Calculated properties

## SrSnS3 in C2/m
vdW-DF-cx results
mean atomic volume: 24 Å3/atom

## BaMgAg2Al in Imm2
HISS results
mean atomic volume: 26 Å3/atom

## Ba2Er2O5 in C2/m, biaxially strained by +1.5% in the (010) plane
PET-OMat-S+D3(BJ) (machine-learned potential) results
mean atomic volume: 17 Å3/atom

## chalcopyrite CuInSe2 in I-42d, +0.8% biaxial strain in the (110) plane
r2SCAN results
mean atomic volume: 25 Å3/atom
observed: unstrained CuInSe2 (I-42d): volume = 24.26 Å³/atom (diffraction)